Q: What does PBEsol give for the (101) facet of BaMgBiH [P4/nmm] (film thickness 8.4 Å)?
A: The surface formation energy is 0.6 J/m2.

Task: estimate the r²SCAN result for the v_Sn^0 defect (site 3 of 3) in Sn5STe4 [C2/m] (30 atoms/cell).
Answer: calculated largest energy gap near the Fermi level 0.398 eV and calculated highest occupied to lowest unoccupied eigenvalue gap 0.000 eV

Task: estimate the r²SCAN result for W8Mo [I4/mmm].
Answer: DOS near E_F (about ±0.2 eV) 0.420 states/eV per atom

Q: What does EAM (force field) give for FeNi4Pt4 [I4/mmm]?
A: The Voigt–Reuss–Hill shear modulus is 54.71 GPa, the Young's modulus (Voigt–Reuss–Hill average) is 150.5 GPa, the second-order elastic constant C11 is 298.8 GPa, the second-order elastic constant C12 is 123.1 GPa, the second-order elastic constant C13 is 178.3 GPa and the second-order elastic constant C33 is 254.0 GPa.

Q: What does r2SCAN+D3(BJ) give for a sheet of MoReS4 [Cm] (2 layers) (remark: doubtful)?
A: The ionisation energy is 4.8 eV.

Q: What does PET-OMat-S (machine-learned potential) give for Zr2GaN [R-3m]?
A: The bulk modulus is 133 GPa.

Q: What does r²SCAN give for the (010) facet of Hf2Se3 [P21/m] (film thickness 11.0 Å)?
A: The average nearest-neighbor distance is 2.596 angstrom, the height difference between the highest and lowest nuclei in the film is 10.24 angstrom and the minimum distance between any two atoms is 2.496 angstrom.

Task: estimate the vdW-DF-cx result for the Bi_Ti defect in Ti2NAs [P63/mmc] (on 1 of 16 sublattice sites).
Answer: DOS near E_F (about ±0.4 eV) 0.428 states/eV per atom

Task: estimate the r²SCAN result for the v_I^0 defect in Tl2SeI4 [I4/mmm] (vs. pure elements, 28 atoms/cell).
Answer: E_form 1.4 eV

Q: What does r²SCAN give for the Zr_Te^0 defect (next to 4 Zr) in a sheet of ZrTe3 (32-atom supercell, Te-rich conditions)?
A: The E_form is 5.0 eV.

Q: What does r²SCAN give for the v_Sc^0 defect (site 1 of 2) in Sc4InBiN2 [P-6m2] (vs. pure elements, 32 atoms/cell) (remark: doubtful)?
A: The E_form is 2.2 eV.

Q: What does HSE06 give for the (110) facet of Ti5WRu4 [P4/mmm] (film thickness 8.6 Å)?
A: The vacuum work function is 4.7 eV.

Q: What does PBEsol give for Ca2RuRhO6 [C2/m]?
A: The lattice parameter a is 9.665 angstrom, the lattice constant b is 3.120 angstrom, the lattice constant c is 7.227 angstrom, the ρ_calc is 5.794 g/cm3, the average nearest-neighbor distance is 2.043 angstrom and the angle between the a and c axes of the conventional cell is 90.22 degrees.

Q: What does LDA give for the v_Ga^0 defect (site 1 of 3) in Co6Ga5Ge [Cmmm] (vs. pure elements, 36 atoms/cell) (remark: doubtful: it includes the strain energy of another functional's geometry)?
A: The E_form is 1.7 eV.

Q: What does PBEsol give for the v_Li^0 defect in Cs2LiPO4 [Cmc21] (32 atoms/cell)?
A: The total spin magnetic moment of the cell is 1 μB and the maximum local spin moment is 0.127 μB.

Task: estimate the LC-ωPBE result for Ga2Se5 [I4/m].
Answer: calculated band-gap energy 6.6 eV

Task: estimate the r2SCAN+D3(BJ) result for As substituting for S in In2S3 [R-3c] (1 in 18).
Answer: total spin magnetic moment of the cell 1 μB and maximum local spin moment 0.424 μB

Task: estimate the r2SCAN+SOC result for the In_Cu^0 defect (site 1 of 2) in Cu6InGa [P-6m2] (24 atoms/cell).
Answer: DOS near E_F (about ±0.4 eV) 0.286 states/eV per atom

Q: What does r²SCAN give for Ni3Si [I4/mmm]?
A: The V/N is 10 Å³ per atom.

Q: What does rVV10 give for a two-dimensional crystal of beta-TeI [C2/m] (1L)?
A: The electron effective mass is 0.34 m_e.

Task: estimate the HSE06 result for the (100) surface of La2Ir2Pt2P3 [I-4m2] (8.2 Å film).
Answer: calculated band-gap energy 0.0 eV

Task: estimate the HISS result for the (100) facet of Ca2AgCu2 [C2/c] (film thickness 14.2 Å).
Answer: calculated band-gap energy 0.0 eV

Q: What does r2SCAN+rVV10 give for the Sn_Se^0 defect (site 3 of 8) in TiSn2PtSe8 [P1] (vs. pure elements, 24 atoms/cell)?
A: The E_form is 1.2 eV.

Task: estimate the HSEsol result for fergusonite DyNbO4 (remark: doubtful).
Answer: electron effective mass 1.39 m_e

Q: What does N12-SX give for CaAlSiN3 [P21]?
A: The calculated band-gap energy is 4.8 eV.
Experimentally, CaAlSiN3 (alloy, Cmc21) has a band gap of 5.0 eV.

Q: What does HSE06 give for Mg3In [P63/mmc]?
A: The DOS near E_F (about ±0.4 eV) is 0.379 states/eV per atom.

Q: What does HSE06 give for Si substituting for P (next to 4 Al) in GaAlPSb [P-4m2] (1 in 8)?
A: The ΔE_sub is 2.2 eV.

Q: What does vdW-DF2 give for the (010) surface of ScZnSn [Pnma] (8.6 Å film)?
A: The vacuum work function is 4.5 eV.

Q: What does HSE06 give for the Sc_La defect in monoclinic LaNbO4 (with 12.5% scandium)?
A: The calculated largest energy gap near the Fermi level is 5.267 eV and the calculated highest occupied to lowest unoccupied eigenvalue gap is 5.267 eV.
As measured, undoped LaNbO4 (monoclinic fergusonite, C2/c) has a band gap of 4.35 eV (powder, UV-vis diffuse reflectance).

Task: estimate the HSE06 result for the Sb_Zn defect in BaZnSe2 [P42/m] (on 1 of 8 sublattice sites).
Answer: average of the 6 shortest interatomic distances from the doping site 2.960 angstrom and change in average atomic volume 0.615 %

Task: estimate the MACE-MPA-0 (machine-learned potential) result for BaPdP [I41md].
Answer: enthalpy of formation -0.9 eV/atom

Task: estimate the PBEsol result for the Hf_Zr defect in ZrTiIr [C2/m] (on 1 of 12 sublattice sites) (remark: doubtful: it relaxed to a cell whose proportions differ from the given one's by over 8%).
Answer: DOS near E_F (about ±0.4 eV) 0.795 states/eV per atom